Calculated properties

Compound & Symmetry & Case & Theory & Remark & Result & experimental value \\
\hline
TiCu₂Li₂S₄ & I4̄2m, no. 121 & - & HISS & doubtful & mean electron mass 2.83 electron masses & - \\
PtSnTiSe₆ & P312, no. 149 & pressurized to 1.5 GPa & r2SCAN+rVV10+SOC & - & volume 23 Å³ per atom & - \\
AlCu₂Pt & Pmm2, no. 25 & - & GGA-PBEsol & without LO-TO splitting & top optical phonon 311 cm⁻¹ & - \\
SnSi₃Ge₆ & Cm, no. 8 & pressurized to 8 GPa & PET-OMat-S (machine-learned potential) & - & lowest optical phonon at the zone centre (negative if imaginary) 51.99 cm⁻¹ & - \\
ZnCd₄Te₅ & I4̄m2, no. 119 & - & GGA-PBEsol & - & computed band gap 0.7 eV & Cd0.8Zn0.2Te (alloy, F-43m): optical gap = 1.57 eV (300 K, transmission cut-on energy, optical transmission) \\
AgGaTe₂ (silver gallium telluride) & R3̄m, no. 166 & - & r²SCAN & - & volume 25 Å³ per atom & AgGaTe2 (I-42d): volume = 29.51 Å³/atom (diffraction) \\
Hf₃Se₃S₂Te & P1, no. 1 & - & HSE06+D3 & - & computed band gap 1.1 eV & - \\
GaSnAgF₆ & P3, no. 143 & (0001) in-plane biaxial strain of +3%, no out-of-plane cell relaxation & BEEF-vdW & - & computed smallest direct gap 3.761 eV & - \\